Calculated properties

According to HSE06 hybrid DFT, WCo in Pmma, No. 51 ((001)-plane biaxial strain: +1.5%, cell clamped out of plane) has a calculated E_gap of 0.00 eV.
According to MACE-MPA-0 (machine-learned potential), Ba₂AuO₂Cl in R3̄m, No. 166 has a Hill-averaged shear modulus G_H of 12.75 GPa, a Hill-averaged Young's modulus of 34.44 GPa, a c11 of 59.18 GPa, a c12 of 33.21 GPa, a c13 of 25.36 GPa and a c33 of 60.30 GPa.
At the DFT (PBEsol) level, Rb₂Au₂SeS₃ in Amm2, No. 38 shows a compression modulus of 25 GPa.
At the SCAN level, Zn4S3Te in P-4m2 shows a calculated lowest direct band-gap energy E_dir of 1.580 eV.
At the DFT (PBEsol) level, PtRh₂Zn in Cmmm, No. 65 shows an electronic density of states near the Fermi level (within about 0.2 eV) of 0.882 states/eV per atom, an average electron speed at the Fermi level of 4.424 10⁵ m/s, a Hill-averaged shear modulus G_H of 102.7 GPa, a Hill-averaged Young's modulus of 270.3 GPa, a ν_VRH of 0.317 and an isotropic aggregate V_P of 5.226 km/s.
According to HSE06 hybrid DFT, Al4N2PAs in Pmm2 has an electronic density of states near the Fermi level (within about 0.2 eV) of 0.074 states/eV per atom.
At the HSE06 hybrid DFT level, NiPbO₃ in R3̄, No. 148 (remark: doubtful: it relaxed to a cell whose proportions differ from the given one's by over 8%) shows a calculated lowest direct band-gap energy E_dir of 2.242 eV.
At the r2SCAN meta-GGA level, Hf₂GeAs₃ in P4̄m2, No. 115 shows a formation energy from the elements of -0.79 eV atom⁻¹.
At the PBEsol+SOC level, Pt₂CdZn in P4/mmm, No. 123 shows a formation energy from the elements of -0.41 eV atom⁻¹.
At the PET-OMat-S (machine-learned potential) level, Cu₂Ge₃O₈ in C2/m, No. 12 (remark: not the ground state) shows a Hill-averaged shear modulus G_H of 63.50 GPa, a Hill-averaged Young's modulus of 164.2 GPa, a highest Gamma-point phonon wavenumber of the calculated cell of 673.0 cm^-1, a ν_VRH of 0.293, an isotropic aggregate V_P of 6.216 km/s and a transverse wave speed c_T in a polycrystalline solid of 3.366 km/s.
According to WC, Ca₄S₃Se in P4/mmm, No. 123 has a calculated E_gap of 2.06 eV.
According to r2SCAN meta-GGA, Mg₆ZnO₇ in R3̄m, No. 166 has a calculated E_gap of 4.31 eV.
According to GFN1-xTB (tight binding), Sn₂GeSi₅ in P3m1, No. 156 (-1.6% isotropic strain within the (0001) plane) has an E(ε) − E(0) of 5.216 meV atom⁻¹ and an average in-plane stress (tensile positive) of -2.027 GPa.
According to MACE-MPA-0 (machine-learned potential), MgZnS₂ in I4̄2d, No. 122 has a volume per atom of 21.7 Å³/atom.
According to HSE06 hybrid DFT, CaSn2Te3 in Immm has a unit-cell parameter a of 4.516 Å, a cell length b of 6.364 Å, a c-axis lattice parameter of 13.59 Å, a mass density of 5.615 g/cm3, an average nearest-neighbor distance ⟨d_NN⟩ of 3.182 Å and an average distance from Sn to its 6 nearest neighbors of 3.191 Å.
According to r2SCAN meta-GGA, Cs₂SF₄Cl₂ in I4/m, No. 87 (constrained to the Cs₂SeF₄Cl₂ lattice) (remark: without LO-TO splitting) has a maximum zone-center phonon frequency (no LO-TO splitting) of 484 cm^-1.
According to r2SCAN meta-GGA, Zr₃C₂ in P3̄m1, No. 164 has an ab-plane electron-phonon resistivity at room temperature of 30.44 micro-ohm cm, a c-axis ρ_e-ph at room temperature of 85.02 micro-ohm cm, an electron-phonon coupling constant λ of 0.615 and an electron MFP at room temperature of 5.681 nm.
At the PET-OMat-S (machine-learned potential) level, HfNbMo₆ in P4/mmm, No. 123 (remark: without LO-TO splitting) shows a maximum zone-center phonon frequency (no LO-TO splitting) of 247 cm^-1.
At the PET-OMAD-S (machine-learned potential) level, Ir₂CuAl₆ in P3̄m1, No. 164 shows a Hill-averaged shear modulus G_H of 39.19 GPa, a Hill-averaged Young's modulus of 105.2 GPa, a c11 of 161.2 GPa, a c12 of 83.29 GPa, a c13 of 84.28 GPa and a c33 of 180.0 GPa.
According to DFT (PBEsol), Cs2SnI3Br in I4mm has a volume per atom of 49.5 Å³/atom.
According to SG4, WPtCd in P4/nmm, No. 129 (-3% isotropic strain within the (001) plane) has a volume per atom of 16.0 Å³/atom.
At the r2SCAN meta-GGA level, Bi₂WO₆ in Aea2, No. 41 shows a lowest q = 0 optical phonon frequency ν_opt (minus sign if imaginary) of -35.08 cm^-1, an average electronic part of the relative permittivity of 5.659 and a directionally averaged long-wavelength refractive index of 2.379.
According to HSE06 hybrid DFT, MgTaIrZn in F-43m has a calculated E_gap of 0.32 eV.
According to HSE06 hybrid DFT, Ti8MgCd3 in C2/m has a volume per atom of 18.3 Å³/atom.
According to LAK, Cd₂SiO₄ in P3̄m1, No. 164 (constrained to the Zn₂SiO₄ lattice) has a calculated E_gap of 3.10 eV.
According to r2SCAN meta-GGA, TaNb₅C₃ in Cm, No. 8 has an electronic density of states near the Fermi level (within about 0.4 eV) of 0.429 states/eV per atom, a highest Gamma-point phonon wavenumber of the calculated cell of 654.4 cm^-1 and an alloy formation enthalpy from the P3̄1m parent compounds Nb₂C and Ta₂C of -1.101 meV atom⁻¹.
At the GFN1-xTB (tight binding) level, GaAl₂As₃ in C222₁, No. 20 (remark: without LO-TO splitting) shows a maximum zone-center phonon frequency (no LO-TO splitting) of 351 cm^-1.
According to rev-vdW-DF2, LaScS2 in P4/mmm has an electronic density of states near the Fermi level (within about 0.2 eV) of 0.674 states/eV per atom and an average electron speed at the Fermi level of 5.389 10⁵ m/s.
According to r2SCAN meta-GGA, YAl in Pm-3m has a c44 of 71.70 GPa, a ν_VRH of 0.253, an isotropic aggregate V_P of 5.406 km/s, a transverse wave speed c_T in a polycrystalline solid of 3.108 km/s and a θ_D from elastic constants of 359.4 K.
At the r2SCAN meta-GGA level, MoNb5N6 in P-6m2 shows an ab-plane electron-phonon resistivity at room temperature of 35.20 micro-ohm cm, a c-axis ρ_e-ph at room temperature of 152.0 micro-ohm cm, an electron-phonon coupling constant λ of 0.463 and an electron MFP at room temperature of 6.415 nm.
At the DFT (PBEsol) level, TiNi in P4/nmm, No. 129 shows a volume per atom of 13.1 Å³/atom. Experimentally, TiNi (P21/m) has a volume of 13.64 Å³/atom (diffraction).
According to PBEsol+DMFT, VP in P6̄m2, No. 187 has a maximum PM-phase persistent d-shell moment of 0.120 μ_B, a max. d-shell μ_inst of 1.837 μ_B and a quasiparticle mass renormalisation of 1.231.